{"formula": "B2PSb", "sg": "R3m", "case": "uniaxially strained by +2% along [11-20], zero transverse strain", "xc": "r2SCAN", "computed smallest direct gap [eV]": 0.973}
{"formula": "Sr4B2O6BrCl", "sg": "P3m1", "xc": "HLE16", "computed smallest direct gap [eV]": 5.350}
{"formula": "Cs2Y2S3Te", "sg": "P3m1", "case": "-4.5% biaxial strain in the (0001) plane", "xc": "r2SCAN", "remark": "without LO-TO splitting", "highest zone-center phonon [cm-1]": 315}
{"formula": "CaCdF4", "sg": "P4/mmm", "xc": "WC", "energy of mixing from CaF2 and CdF2 in the Fm-3m structure [meV/atom]": 2.265}
{"formula": "MgRhAl", "sg": "P-62m", "xc": "HSE06", "computed band gap [eV]": 0.00}
{"formula": "TiNb", "sg": "Imma", "xc": "PBEsol", "remark": "doubtful", "electron-phonon coupling constant λ": 1.433, "electrons' mean free path at 300 K [nm]": 1.334, "observed": "TiNb (alloy, Im-3m): electron–phonon coupling constant = 0.888 (by McMillan's formula, McMillan formula)"}
{"formula": "33R-silicon carbide", "case": "(11-20) biaxial strain, ε∥ = +1%, ε⊥ = 0", "xc": "PBEsol", "mean distance to the nearest neighbour [Å]": 1.894, "shortest distance from C to its first shell of neighbours [Å]": 1.893, "longest distance from C to its first shell of neighbours [Å]": 1.911}
{"formula": "ordered Al1.5Ga0.5SbBi", "sg": "Fmm2", "case": "-3% strain applied along the [010] axis", "xc": "PBEsol", "remark": "without LO-TO splitting", "highest zone-center phonon [cm-1]": 320}
{"formula": "CaAu5", "sg": "F-43m", "xc": "TPSS", "computed band gap [eV]": 0.00, "observed": "band gap = 0 eV (AuBe5 type, a metal, no gap)"}
{"formula": "ScSbV2O8", "sg": "P2", "xc": "PBEsol", "remark": "doubtful", "electron effective mass [m_e]": 2.47}
{"formula": "Li2HfBr2I4", "sg": "C2/m", "xc": "HSE06", "computed smallest direct gap [eV]": 3.220}
{"formula": "calcium tungsten oxide", "sg": "I41/a", "case": "[001]–[110] shear strain: +0.75%", "xc": "PET-MAD-S 1.6 (machine-learned potential)", "energy relative to the unstrained cell [meV/atom]": 0.084, "shear stress [GPa]": 0.270}